HSE06 predicts that Ti8FeCo3In4 (space group P1) has a density of states within about 0.4 eV of the Fermi level of 0.566 states/eV per atom.

PBEsol predicts that a Cu-for-Pt substitution in orthorhombic PtSi (25% Cu) has a density of states within about 0.4 eV of the Fermi level of 0.284 states/eV per atom.

r²SCAN+D3(BJ) gives the neutral Te self-interstitial in HfZr<sub>3</sub>Se<sub>6</sub>Te<sub>2</sub> (space group P3m1) (36-atom cell) a density of states within about 0.4 eV of the Fermi level of 0.264 states/eV per atom.

r²SCAN+D3(BJ) gives neutral antisite Mo on the Zr sublattice (12-fold site) in Zr<sub>4</sub>MoIn<sub>3</sub> (space group P4/mmm) (32-atom cell) a density of states within about 0.4 eV of the Fermi level of 0.622 states/eV per atom.

HSE06 predicts that PdCu4Sb (space group F-43m) has a density of states within about 0.4 eV of the Fermi level of 0.339 states/eV per atom.

LDA gives Nb6TeSe (space group Pm-3) a density of states within about 0.4 eV of the Fermi level of 0.532 states/eV per atom.

r²SCAN+SOC predicts that neutral antisite As on the In sublattice in Sr<sub>2</sub>InAs<sub>2</sub> (space group Cc) (30-atom cell) has a density of states within about 0.4 eV of the Fermi level of 0.146 states/eV per atom.

SOGGA predicts that a neutral vacant Au site (site 4 of 4) in La<sub>3</sub>Au<sub>8</sub>Al<sub>3</sub> (space group P-1) (28-atom cell) has a density of states within about 0.4 eV of the Fermi level of 0.550 states/eV per atom.

HSE06 gives a neutral Zn-on-Ca antisite (12-fold site) in Ca2Ag5Zn2 (space group P4/mmm) (36-atom cell) a density of states within about 0.4 eV of the Fermi level of 0.317 states/eV per atom.

PBEsol predicts that SnAgAuInBi (space group P3m1) has a density of states within about 0.4 eV of the Fermi level of 0.420 states/eV per atom.

r2SCAN predicts that HfCuGeSi (space group P4/nmm) has a density of states within about 0.4 eV of the Fermi level of 0.329 states/eV per atom.

LDA gives a neutral Bi-on-Te antisite in In5Bi2Te (space group Fmm2) (32-atom cell) a density of states within about 0.4 eV of the Fermi level of 0.443 states/eV per atom.

HSE06 predicts that a Co-for-As substitution (5-fold site) in Y<sub>2</sub>Ni<sub>4</sub>GeAs<sub>3</sub> (space group P-4m2) (16.7% Co) has a density of states within about 0.4 eV of the Fermi level of 0.315 states/eV per atom, a spin polarisation near the Fermi level of -5.51 %, a net spin moment of the cell of 3.134 μB and a largest spin moment on one atom of 2.464 μB.

optB88-vdW predicts that the neutral Sb self-interstitial in USb (space group Fm-3m) (32-atom cell) has a density of states within about 0.4 eV of the Fermi level of 2.689 states/eV per atom, a spin polarisation near the Fermi level of 81.35 %, a net spin moment of the cell of 41.46 μB and a largest spin moment on one atom of 2.403 μB.

PBEsol predicts that TiFe<sub>2</sub>Zn<sub>20</sub> (space group Fd-3m) has a density of states within about 0.4 eV of the Fermi level of 0.327 states/eV per atom, a shear modulus (Hill average) of 63.84 GPa, a Young's modulus (Hill average) of 161.8 GPa, an elastic constant C11 of 192.2 GPa, an elastic constant C12 of 77.55 GPa and an elastic constant C44 of 68.60 GPa.

r²SCAN-L gives N substituting for Se (next to 1 Ta and 2 W) in Ta2NbWSe8 (space group Pmm2) (1 in 16) a density of states within about 0.4 eV of the Fermi level of 0.530 states/eV per atom.

WC predicts that a La-for-Sr substitution in Sr<sub>2</sub>MgAg (space group Fm-3m) (1 in 16) has a density of states within about 0.4 eV of the Fermi level of 0.821 states/eV per atom.

HSE06 predicts that a Ni-for-Ru substitution (next to 1 Ag, 7 Al, 2 Co and 4 Ru) in Ru<sub>3</sub>CoAgAl<sub>5</sub> (space group Cm) (1 in 9) has a density of states within about 0.4 eV of the Fermi level of 0.233 states/eV per atom, a spin polarisation near the Fermi level of 0.18 %, a net spin moment of the cell of 9.338 μB and a largest spin moment on one atom of 2.474 μB.

HSE06 predicts that a neutral Mo vacancy (next to 6 C) in NbMo3C2N2 (space group P-6m2) (32-atom cell) has a density of states within about 0.4 eV of the Fermi level of 0.247 states/eV per atom.

r2SCAN predicts that Pd<sub>3</sub>C (space group R-3c) has a density of states within about 0.4 eV of the Fermi level of 0.385 states/eV per atom.

OFR2 gives Zr substituting for Ti (14-fold site) in Ti3Mo2Ni (space group P4/mmm) (8.33% Zr) a density of states within about 0.4 eV of the Fermi level of 1.105 states/eV per atom.

HISS gives a Ti-for-Zr substitution in Zr<sub>2</sub>Co (space group I4/mcm) (1 in 16) a density of states within about 0.4 eV of the Fermi level of 0.681 states/eV per atom.

r2SCAN predicts that a neutral vacant Si site (site 6 of 6) in Sn<sub>2</sub>Si<sub>6</sub>C<sub>7</sub>Ge (space group Cm) (32-atom cell) (remark: doubtful: the cell, or its vacuum, may be too small for this result) has a density of states within about 0.4 eV of the Fermi level of 0.104 states/eV per atom.

r²SCAN+D3(BJ) gives Au<sub>2</sub>GaSn<sub>2</sub> (space group Cmc2<sub>1</sub>) a density of states within about 0.4 eV of the Fermi level of 0.265 states/eV per atom.

HISS gives a W-for-Ti substitution in Ti<sub>2</sub>GaN MAX phase (1 in 16) a density of states within about 0.4 eV of the Fermi level of 0.298 states/eV per atom.

LDA gives RhAg2Cl6 (space group R-3) a density of states within about 0.4 eV of the Fermi level of 0.876 states/eV per atom.

HSE06 predicts that a N-for-S substitution in CrSnS<sub>2</sub> (space group P-1) (1 in 16) (remark: doubtful: the result may owe much to the strain of another method's geometry) has a density of states within about 0.4 eV of the Fermi level of 0.165 states/eV per atom, a net spin moment of the cell of 0.021 μB and a largest spin moment on one atom of 2.604 μB.

PBEsol gives Cu substituting for Zn in MnZnSnSe4 (space group Imma) (1 in 4) a density of states within about 0.4 eV of the Fermi level of 0.412 states/eV per atom, a spin polarisation near the Fermi level of 13.44 %, a net spin moment of the cell of 13.14 μB and a largest spin moment on one atom of 3.350 μB.

HSE06 gives a Si-for-As substitution in BaCu<sub>4</sub>As<sub>2</sub> (space group R-3m) (1 in 8) a density of states within about 0.4 eV of the Fermi level of 0.165 states/eV per atom.

rev-vdW-DF2+SOC gives D03 Fe<sub>3</sub>Ga (space group Fm-3m) a density of states within about 0.4 eV of the Fermi level of 1.011 states/eV per atom, a largest spin moment on one atom of 2.399 μB and a largest orbital moment on one atom, in size of 0.081 μB. In experiments on it, the ordered moment is 1.7 μB (for Fe).

HSE06 gives a Ti-for-vanadium substitution in TaNb<sub>2</sub>VN<sub>4</sub> (space group P-6m2) (1 in 4) a density of states within about 0.4 eV of the Fermi level of 0.210 states/eV per atom.

LDA gives a neutral H interstitial in Zr3TiN4 (space group Cmmm) (32-atom cell) a density of states within about 0.4 eV of the Fermi level of 0.356 states/eV per atom.